Simulation summary

Within vdW-DF-cx, tetragonal Zn<sub>2</sub>Ru<sub>2</sub>CaB in P4/mmm is found to have a volume of 15.7 A^3/atom.

triclinic Sn<sub>2</sub>Li<sub>4</sub>Se<sub>3</sub>STe<sub>2</sub> in P1 was studied in HSE06 hybrid DFT, where its E<sub>form</sub> equals -0.87 eV per atom.

NaLi2AuI4 in I-42m was studied in DD-RSH-CAM, where its calculated bandgap energy equals 4.76 eV.

Within r2SCAN meta-GGA, Li2RaGeSe4 in I-42m is found to have a static ε<sub>r</sub> of 9.1.

Within GW (G0W0@HSE06), tetragonal LiNaTeO<sub>4</sub> in I-4 (+2.4% uniaxial strain along [110], other dimensions held) is found to have a calculated bandgap energy of 6.86 eV.

tetragonal InHCl in I4/mmm was studied in HSE06 hybrid DFT (remark: doubtful: two programs disagree under PBEsol), where its lattice parameter along the a axis equals 4.447 Å, its unit-cell parameter c equals 18.63 Å, its nearest-neighbor distance averaged over all atoms equals 2.119 Å and its shortest Cl nearest-neighbour distance equals 2.806 Å.

Within DFT (PBEsol), triclinic AlTlZnSe<sub>3</sub>Te in P1 is found to have a hole eff. mass (directional harmonic avg.) of 0.121 m₀, a G<sub>Hill</sub> of 17.76 GPa, a Young's modulus (Voigt–Reuss–Hill average) of 45.63 GPa, an isotropic Poisson ratio (VRH) of 0.285 and a v<sub>L</sub> (polycrystal) of 3.184 km s⁻¹.

rhombohedral InBi<sub>3</sub>Se<sub>6</sub> in R3m was studied in PET-OMAD-S+D3(BJ) (machine-learned potential), where its minimum optical phonon frequency ω<sub>min</sub> at the Γ point (imaginary modes negative) equals 26.61 cm-1.

Within DFT-LDA, tetragonal GaAgMg<sub>2</sub>Te<sub>4</sub> in I-42m (+4.5% uniaxial strain along [001]) is found to have an energy difference ΔE with respect to the unstrained lattice of 5.486 meV per atom and a σ<sub>uniaxial</sub> (tensile > 0) of 1.366 GPa.

Zn6S5Te in Cm (+1% uniaxial strain along [010]) was studied in r2SCAN+D4, where its energy difference ΔE with respect to the unstrained lattice equals 0.589 meV per atom and its σ<sub>uniaxial</sub> (tensile > 0) equals 0.906 GPa.

rhombohedral Cu<sub>2</sub>AuNi in R3m was studied in EAM (force field), where its C<sub>44</sub> equals 29.38 GPa, its isotropic Poisson ratio (VRH) equals 0.400, its v<sub>L</sub> (polycrystal) equals 3.713 km s⁻¹, its aggregate shear-wave velocity V<sub>S</sub> equals 1.516 km s⁻¹ and its θ<sub>D</sub> from elastic constants equals 215.7 K.

In experiments on Ti2Ag (I4/mmm), the formation enthalpy is -6.901 kJ/mol, or -0.02384 eV/atom (powder, direct synthesis calorimetry). Within PET-OMAD-S (machine-learned potential), Ti2Ag in I4/mmm is found to have an E<sub>form</sub> of -0.08 eV per atom.

Within evGW0@r2SCAN, Sr2Sc2O5 in C2/m (at 10 GPa) is found to have a calculated bandgap energy of 5.41 eV.

Within HSE06 hybrid DFT, TiAs in P63/mmc is found to have a DOS within ~0.2 eV of E<sub>F</sub> of 0.317 states/eV per atom.

Within PET-OMat-S (machine-learned potential), BaPbSe2 in R-3m is found to have a minimum optical phonon frequency ω<sub>min</sub> at the Γ point (imaginary modes negative) of 39.92 cm-1.

Within DFT (PBEsol), tetragonal In<sub>3</sub>AgSb<sub>2</sub>Te<sub>2</sub> in P-4m2 is found to have a bulk modulus B<sub>0</sub> of 43 GPa.